Compound; Space group; Case; Theory; Remark; Result; experimental value
TiW; Pm-3m; -; GGA-PBEsol; -; density of states within about 0.4 eV of the Fermi level 1.471 states/eV per atom; -
ZrCrV4C2; Amm2; 1 + 1 superlattice; SevenNet-0 (machine-learned potential); doubtful: it relaxed to a cell whose proportions differ from the given one's by over 8%; volume 11.7 Å³/atom; -
PdPtSi; P4/nmm; (1,1) superlattice; rMGGAC; -; density of states within about 0.4 eV of the Fermi level 0.308 states/eV per atom; -
D03 Fe3Ge; -; -; PET-OMat-S (machine-learned potential); -; volume 11.6 Å³/atom; Fe3Ge (P63/mmc): volume = 12.21 Å³/atom (diffraction)
Ta2Cu3Ni3; P-6m2; -; r²SCAN; -; "density 11.98 g/cm³; mean distance to the nearest neighbour 2.558 Å; lattice constant a 5.248 Å; lattice constant c 4.234 Å; mean distance from Ta to its 12 nearest neighbours 2.627 Å"; -
Zr2SnPt; C2/m; (2,2) superlattice; HSE12s; -; calculated band gap 0.00 eV; -
Zn2VSe4; I-4; -; WC; -; "density of states within about 0.4 eV of the Fermi level 0.314 states/eV per atom; spin polarisation near the Fermi level 94.72 %; largest spin moment on one atom 1.003 μB"; -
HfZrNi2Si4; P4mm; -; PBEsol+DMFT; -; "largest lasting moment of a d shell in the paramagnet 0.087 μB; largest instantaneous moment of a d shell 0.992 μB; mass enhancement of the quasiparticles 1.144"; -
IrPtCu; C2/m; -; MACE-MPA-0 (machine-learned potential); -; formation energy 0.05 eV/atom; -
NaInAs; C2/m; -; HSE; -; formation energy -0.44 eV/atom; -
Sc2AlGaN4; Pm; (3,3) superlattice; HSE; -; median energy of the optical transitions 7.461 eV; -
Mo2Fe3Co2Ni3; Pm; (1,1) superlattice; r²SCAN; doubtful; volume 11.9 Å³/atom; -